Task: estimate the r2SCAN, without spin-orbit coupling, over all directions result for Ag5 F20 Ta3 [Cmm2].
Answer: mean electron mass 1.00 m_e

Task: estimate the r2SCAN+U result for Al1 F5 Fe1 [Cmcm].
Answer: energy of formation -3.29 eV/atom

Q: What does DFT (r2SCAN) give for Be6 Pd1 Pt2 [C222]?
A: The energy of formation is -0.56 eV/atom.

Q: What does r2SCAN+rVV10 give for Be7 Mg1 Te8 [P2$_{1}$3]?
A: The density is 4.87 g/cm³, the energy above competing phases is 29 meV/atom and the cohesive energy is 3.57 eV/atom.

Q: What does hybrid DFT (HSE06) give for Ga4 P4 S1 Zn1 [R3m]?
A: The theoretical band gap is 2.28 eV.

Q: What does DFT (r2SCAN) give for Bi3 Lu1 O6 [Ia$\bar{3}$]?
A: The density is 9.18 g/cm³, the energy above competing phases is 97 meV/atom and the cohesive energy is 4.65 eV/atom.

Task: estimate the DFT (r2SCAN) result for the (101) surface of Al2WO6 [P42/mnm].
Answer: surface energy 1.19 J/m2

Q: What does PET-MAD, anharmonic (SCPH), at 300 K, on a structure that the potential relaxed and DFT didn't give for antiperovskite Ca₃AuN (temperature: 300)?
A: The volume at 300 K by SCPH in a learned potential is 22.51 Å³ per atom.
As measured, Ca3AuN (Pm-3m) has a volume of 22.42 Å³/atom (diffraction).

Task: estimate the rev-vdW-DF2 result for Ge1 S1 [Cmcm].
Answer: volume 20.2 Å³/atom
Measurements on Ge1 S1 (Pnma) find a volume of 20.54 Å³/atom (diffraction).

Q: What does DFT (r2SCAN) give for Rh2O3 [R-3c]?
A: The volume is 10.6 Å³/atom.

Task: estimate the DFT-PBEsol result for C2 Cs1 K1 Pd1 [P4$_{1}$2$_{1}$2].
Answer: density 3.88 g/cm³ and energy above competing phases 118 meV/atom

Q: What does DFT (r2SCAN) give for B1 Be2 Li1 O4 [Pmn2$_{1}$]?
A: The density is 2.96 g/cm³, the energy above competing phases is 7 meV/atom and the cohesive energy is 6.10 eV/atom.

Q: What does r2SCAN+U give for O5 Pb1 V2 [Pmmn]?
A: The density is 6.03 g/cm³ and the energy above competing phases is -5 meV/atom.

Task: estimate the DFT (r2SCAN) result for Tc4Os4CN [R-3m].
Answer: density 15.91 g/cm³, energy above competing phases 99 meV/atom, cohesive energy 7.01 eV/atom and states at Fermi level 0.38 per eV per atom

Task: estimate the DFT (r2SCAN) result for Be1 Cu2 Ge1 S4 [I$\bar{4}$2m].
Answer: lattice thermal conductivity along a at 300 K by the Boltzmann equation in r2SCAN 9.48 W/(m K), lattice thermal conductivity along b at 300 K by the Boltzmann equation in r2SCAN 9.48 W/(m K), lattice thermal conductivity along c at 300 K by the Boltzmann equation in r2SCAN 8.69 W/(m K), free path beyond which half of the heat is carried at 300 K by the Boltzmann equation in r2SCAN 124.3 nm, mean lattice thermal conductivity with one isotope of each element at 300 K by the Boltzmann equation in r2SCAN 9.35 W/(m K) and share of the heat-carrying phonons' scattering that is by four-phonon collisions at 300 K by the Boltzmann equation in r2SCAN 11.0 %

Task: estimate the AMSET without the carriers' screening of phonons (r2SCAN's bands fitted to HSE06's, with spin-orbit coupling) result for Sc1 Se2 Te2 Y1 [C2/c] (temperature: 600, bands: hse06, carriers: electrons, doping: 19).
Answer: mobility of electrons at 600 K by AMSET 27 cm²/(V s), mobility of electrons at 600 K by AMSET along the second-best axis 3 cm²/(V s), share of polar phonons in the pure crystal's scattering of electrons at 600 K 69 %, rate at which polar phonons scatter electrons in the pure crystal at 600 K 166.8 per ps, mobility with 10¹⁹ electrons per cm³ at 600 K by AMSET 25 cm²/(V s) and conductivity with 10¹⁹ electrons per cm³ at 600 K by AMSET 40 S/cm

Task: estimate the r2SCAN+U result for O6 Ta1 Ti1 V1 [I4$_{1}$md].
Answer: shear modulus 104 GPa and Young's modulus 270 GPa

Task: estimate the r2SCAN+rVV10 result for Ga2 Te3 [I$\bar{4}$2d].
Answer: energy of formation -0.37 eV/atom
Measurements on Ga2 Te3 (F-43m) find a formation enthalpy of -193 kJ/mol (298 K, calorimetry).

Q: What does r2SCAN+rVV10 give for Rb1 Se1 Tl1 [R3m]?
A: The density is 5.64 g/cm³, the energy above competing phases is 37 meV/atom and the cohesive energy is 2.81 eV/atom.

Q: What does DFT (r2SCAN) give for GeTe2 [P-3m1] (wavelength: 1240, thickness: 10)?
A: The least plasma energy over polarisations is 7.85 eV, the ratio of the second-greatest to the greatest of the three principal plasma energies is 0.87, the reflectance at 1240 nm is 86 %, the plasmonic quality −ε1/ε2 at 1240 nm is 1.08, the lightness L* is 90 and the redness a* is 7.

Q: What does DFT (r2SCAN) give for N1 Ta1 W2 [P4/nmm]?
A: The density is 17.56 g/cm³, the cohesive energy is 7.78 eV/atom and the states at Fermi level is 0.17 per eV per atom.

Task: estimate the DFT-PBEsol result for B5 Ni1 V3 [Cmcm].
Answer: volume 8.2 Å³/atom

Task: estimate the DFT-PBEsol result for Cs3 Cu5 O4 [C2/m].
Answer: energy of formation -0.80 eV/atom

Q: What does hybrid DFT (HSE06) give for Pb5Cu2Se6 [R-3m]?
A: The volume is 26.3 Å³/atom.

Q: What does r2SCAN+rVV10 give for Er2 Ga1 Si1 [Pmc2$_{1}$]?
A: The spin polarisation of the current, negative for the minority spin is 5 %, the root-mean-square Fermi velocity is 3.93 10⁵ m/s, the lowest plasma frequency of any direction is 2.15 eV, the resistivity times mean free path is 18.8 10⁻¹⁶ Ω m², the resistivity times mean free path, along the best axis is 9.7 10⁻¹⁶ Ω m² and the resistivity times mean free path, along the worst axis is 39.4 10⁻¹⁶ Ω m².

Q: What does HSEsol give for RbCuMg3Te4 [Pm]?
A: The theoretical band gap is 2.47 eV.

Q: What does the Bethe-Salpeter equation (on r2SCAN's bands) give for C1 Cd1 N2 [P6$_{3}$/mmc]?
A: The binding energy of the lowest singlet exciton by the Bethe-Salpeter equation is 0.438 eV, the separation of the lowest singlet from the first that isn't dark is 157 meV and the height of the lowest singlet exciton above the lowest triplet is 42.2 meV.

Q: What does DFT (r2SCAN) give for O1 Zr2 [I4$_{1}$/amd]?
A: The energy of formation is -1.91 eV/atom.

Q: What does DFT (r2SCAN) give for a (001)-oriented As1 In2 Li1 S2 surface [I$\bar{4}$m2] (remark: may be polar)?
A: The surface energy is 1.05 J/m2.

Q: What does r2SCAN+U give for Fe2 O8 W3 [Cc]?
A: The volume is 11.4 Å³/atom.

Q: What does r2SCAN, Reuss's bound at 300 K give for Al2 Mn1 Ni1 [P4/mmm]?
A: The Reuss bulk modulus at 300 K by r2SCAN is 111.3 GPa.

Q: What does hybrid DFT (HSE06) give for Nb2 Si1 Te4 [P2$_{1}$/c]?
A: The theoretical least direct gap is 0.59 eV.